DFT results

Ga₃IrY₃ (C2/m)
functional: Meep, on r²SCAN
extinction ratio of the wire grid at 365 nm: 23.3 dB
TM transmittance of the wire-grid polarizer at 365 nm: 65 %

(101) Sc₃Se₂S₂ surface (C2/m)
functional: r²SCAN+rVV10
E_surf: 0.74 J m⁻²

L10 GaTi
functional: DFT (r2SCAN)
bulk elastic modulus: 128 GPa

Zn₂MgSe₃ (Cc)
functional: hybrid DFT (HSE06)
double refraction at 248 nm calculated from HSE06 hybrid-functional bands: 0.083
HSE06 refractive index at 248 nm: 2.94

CoHfGe (P-62m)
functional: DFT (r2SCAN)
density: 11.31 g/cm³
energy relative to competing phases: -71 meV/atom
cohesive energy (E_coh): 5.62 eV/atom
electronic density of states at the Fermi level N(E_F): 0.24 per eV per atom

NaLiSi₂O₅·2H₂O (C2/c)
functional: DFT (r2SCAN)
mean atomic volume: 9.9 Å³ per atom
measured: volume 10.04 Å³/atom (diffraction)

Y2Fe2Si2C (C2/m)
functional: DFT (r2SCAN)
density: 5.41 g/cm³
energy relative to competing phases: -42 meV/atom
cohesive energy (E_coh): 5.55 eV/atom
electronic density of states at the Fermi level N(E_F): 0.32 per eV per atom

Au₃PTe₄ (Pmn2₁)
functional: r²SCAN+rVV10
total magnetic moment per atom: 0.00 Bohr magnetons per atom